Within r²SCAN, CaBe4CN2 (R-3m) is found to have a mean atomic volume of 8 Å³/atom.
CoAg2Ge2Te5 (Pca21) was studied in r2SCAN+rVV10, where its computed energy band gap equals 0.0 eV.
GaSbTe3 (C2/m) (without spin polarization) was studied in r2SCAN+rVV10, where its enthalpy of formation equals -0.2 eV atom⁻¹.
Within r2SCAN+rVV10, MnSi2Bi (P2/m) is found to have an enthalpy of formation of -0.1 eV atom⁻¹.
Within r2SCAN+rVV10, Ru2SnSe4 (P1) is found to have a mean atomic volume of 19 Å³/atom.
V5W4Si7 (I222) (no spin) was studied in r²SCAN, where its enthalpy of formation equals -0.4 eV atom⁻¹.
Within r2SCAN+rVV10, ScC3N5 (P-1) is found to have a net magnetization of 0.0 μ_B/atom.
Within r²SCAN, Al2OsFe5 (P42/mcm) is found to have a mean atomic volume of 12 Å³/atom.
NbSnAlO6 (P321) (without spin polarization) was studied in r2SCAN+U+rVV10, where its enthalpy of formation equals -2.8 eV atom⁻¹.
Mo2WN3 (P63/mcm) was studied in r²SCAN, where its mean atomic volume equals 10 Å³/atom.
Within r²SCAN, A15 NiV3 is found to have a maximum local magnetic moment of 0.45 Bohr magnetons, a spontaneous magnetization of 0.00 T, an absolute value of the spin polarization at EF of 0.00 % and a magnetic energy difference ΔE = E_other − EFM (lowest-energy other order) of -7 meV per magnetic atom.
Al5InMn3 (P4/nmm) was studied in r²SCAN, where its energy above the convex hull of competing phases equals 44 meV atom⁻¹, its cohesive energy Ec equals 3.55 eV atom⁻¹ and its DOS at EF equals 0.37 per eV per atom.
AlPO4 (P21) was studied in r²SCAN, where its theoretical density equals 2.20 g/cm^3, its energy above the convex hull of competing phases equals 10 meV atom⁻¹ and its cohesive energy Ec equals 5.91 eV atom⁻¹. As measured, AlPO4 (rhombohedral) has a density of 2.56 g/cm³ (298 K).
Within r2SCAN+U, lithium manganese oxide (P-4m2) is found to have a shear modulus of 66 GPa and a Young modulus of 169 GPa. Experiment gives LiMn2O4 (Fd-3m) a Young's modulus of 95.73 GPa (nanoindentation).
Within r²SCAN, Fe4Si7 (P-4c2) is found to have a theoretical density of 5.40 g/cm^3, an energy above the convex hull of competing phases of 193 meV atom⁻¹, a cohesive energy Ec of 4.76 eV atom⁻¹ and a DOS at EF of 0.20 per eV per atom.
Within r2SCAN+rVV10, AlFeSb (I4/mmm) is found to have a net magnetization of 0.0 μ_B/atom.
Mn8Co16Si7B (Fm-3m) was studied in r²SCAN, where its theoretical density equals 7.71 g/cm^3, its energy above the convex hull of competing phases equals 53 meV atom⁻¹, its cohesive energy Ec equals 4.80 eV atom⁻¹ and its DOS at EF equals 0.31 per eV per atom.
ZrSc3O5N (I212121) was studied in r2SCAN+rVV10, where its bulk modulus B0 equals 192 GPa.
Within r2SCAN+rVV10, HgAg2GeTe4 (P-42c) is found to have a mean atomic volume of 32 Å³/atom.
Within HSE, CrAl3O6 (R-3) is found to have a net magnetization of 0.0 μ_B/atom.
Within r2SCAN+rVV10, In5AsP4 (P4/mmm) is found to have a theoretical density of 5.76 g/cm^3, an energy above the convex hull of competing phases of 265 meV atom⁻¹, a cohesive energy Ec of 3.14 eV atom⁻¹ and a DOS at EF of 0.26 per eV per atom.
Within r²SCAN, Ga2PdO5 (C2/m) is found to have an enthalpy of formation of -1.4 eV atom⁻¹.
Within r²SCAN, MnGa2Si3 (Cm) is found to have an enthalpy of formation of 0.0 eV atom⁻¹.
SnTaFe2 (Fm-3m) was studied in r²SCAN, where its enthalpy of formation equals 0.0 eV atom⁻¹.